Computed values

| crystal | space group | case | observed | method | remark | result |
|---|---|---|---|---|---|---|
| 3R-MoSe2 | R3m | sheet, 2 layers | - | PBE+D3(BJ) | doubtful | ionization potential (IP) 5.05 eV |
| monoclinic Al3PSbAs | Cm | - | - | r²SCAN | doubtful | electron band mass 0.33 mₑ |
| SnSi2Ge3 | Imm2 | (010) surface, 18.0 Å film, hydrogen-capped | - | HSE06@PBE | - | electron affinity 3.37 eV |
| orthorhombic TiNb2C3 | Immm | (010) facet, 6.7 Å film | - | GGA-PBE | - | N(E) within ~0.2 eV of EF 0.257 states/eV per atom |
| wulfenite (MoPbO4) | I4_1/a | - | volume 14.88 Å³/atom (diffraction) | PET-OMat-S (machine-learned potential) | - | mean atomic volume 15.5 Å³ per atom |
| 3C-SiC | F-43m | (110) facet, 15.5 Å film, hydrogen-capped | bulk SiC (β, sphalerite, F-43m): band gap 2.3 eV (298 K) | HSE06@PBE | - | theoretical band gap Eg 2.62 eV |
| rhombohedral CoNaOTe | R3m | (11-20) facet, 4.9 Å film | - | GGA-PBEsol | doubtful: the cells may differ in a second way, such as a distortion that only some of them made, so their differences needn't come from the stated change | surface formation energy 0.28 J m⁻² |
| trigonal Pt2ZrSe6 | P-3m1 | P on the Se site (site 2 of 3), 1 in 24 | - | r2SCAN+D3(BJ) | - | N(E) within ~0.4 eV of EF 0.184 states/eV per atom |
| chalcopyrite CuGaSe2 | I-42d | (110) surface, 5.9 Å film | - | r²SCAN | - | ionization potential (IP) 5.51 eV |
| Zr3Sn3N8 | R-3m | - | - | GGA-PBE | - | a 6.466 angstrom; c 15.96 angstrom |
| delafossite AgRhO2 | R-3m | Mn substituting for Ag, 25% Mn | - | GGA-PBE | doubtful: the moment doesn't fit the electron count, so bands are partly filled on this k-mesh | theoretical occupied-unoccupied gap 0.000 eV |
| tetragonal ZnAs2 | I4_122 | - | - | GGA-PBEsol | - | highest zone-center phonon frequency of the computed cell 257.7 cm^-1 |
| B-type Sc2O3 | - | F on the O site (site 2 of 5), 1 in 18 | undoped Sc2O3 (Ia-3): band gap 6.3 eV | GGA-PBE | - | theoretical largest energy gap near the Fermi level 3.414 eV; theoretical occupied-unoccupied gap 0.000 eV |
| PdPtTe2 | R3m | (11-20) surface, 6.0 Å film | - | GGA-PBE | - | work function Φ 4.83 eV |
| TaMoS3Se | P3m1 | Bi substituting for S (site 1 of 3), 1 in 12 | - | r2SCAN+D3(BJ) | - | a 3.252 angstrom; c 12.91 angstrom; average distance from the dopant site to its 3 nearest neighbors 3.022 angstrom; change in cell volume per atom 2.266 % |
| trigonal Pd3P2S8 | P-3m1 | sheet, 1 layer | Pd3P2S8 (P-3m1): optical gap 2.57 eV (nanostructure, 2 layers, UV-Vis absorption onset) | PBE0@PBE | - | theoretical band gap Eg 3.71 eV |
| Ge | - | (111) facet, 6.7 Å film, hydrogen-capped | - | HSEsol | - | ionization potential (IP) 5.06 eV |
| monoclinic ZnMg2O3 | P2_1/m | - | - | PBEsol+D3(BJ) | - | theoretical Eg (direct) 3.257 eV |
| rhombohedral In3AlSb3N | R3m | - | - | GGA-PBE | - | crystal density 5.511 g/cm3; average nearest-neighbor distance 2.357 angstrom; a 8.606 angstrom; c 10.58 angstrom; avg. NN distance (In) 2.308 angstrom; avg. NN distance (Al) 1.898 angstrom |
| C40 TaSi2 | - | - | formation enthalpy -116 kJ/mol (298.15 K) | r2SCAN+SOC | doubtful: it includes the strain energy of another functional's geometry | heat of formation -0.45 eV per atom |
| cubic CdCr6Ge | Pm-3 | neutral Ge-site vacancy, 32-atom cell | - | GGA-PBE | - | N(E) within ~0.4 eV of EF 0.767 states/eV per atom |
| Si | Ia-3 | (110) surface, 7.0 Å film, hydrogen-capped | - | rSCAN | - | ionization potential (IP) 4.90 eV |
| CuPt | - | (11-20) film, about 10 Å thick ({110} on the underlying cubic axes), with Ni for the outermost Cu | - | GGA-PBE | - | work function Φ 4.88 eV |
| rhombohedral TaHfVSe6 | R3 | sheet, 2 layers | - | PBE+D3(BJ) | - | average nearest-neighbor distance 2.563 angstrom; distance between the outermost atomic planes 9.267 angstrom; average interlayer spacing 6.053 angstrom |
| Au | - | (111) facet, 4.7 Å film | work function 5.3 eV (single crystal, (111) face) | PBE+D3 | - | work function Φ 5.41 eV |
| orthorhombic CsI3 | Pnma | (001) facet, 15.1 Å film | - | GGA-PBEsol | - | ionization potential (IP) 5.94 eV |
| FeCo | - | (110) film, about 8 Å thick, with Pt for the outermost Fe | - | GGA-PBE | - | magnetic moment per atom 1.69 μB per atom |
| CrAsBr | R3m | neutral As-on-Br antisite (site 1 of 2), 24-atom cell, from the pure elements | - | GGA-PBE | doubtful: it includes the strain energy of another functional's geometry | formation energy 1.68 eV |
| GaAl2N3 | Cm | - | - | GGA-PBEsol | - | a 11.48 angstrom; cell parameter along the b axis 3.135 angstrom; c 7.420 angstrom |
| trigonal Zr2HfN3 | P-3m1 | - | - | GGA-PBE | - | N(E) within ~0.4 eV of EF 0.310 states/eV per atom |
| tetragonal GeSi11 | P-4m2 | neutral Ge-site vacancy, 48-atom cell, Si-rich | - | r²SCAN | doubtful: it includes the strain energy of another functional's geometry | formation energy 4.17 eV |
| rhombohedral CdMgTe2 | R3m | (11-20) facet, 4.6 Å film | - | GGA-PBEsol | - | electron affinity 3.12 eV |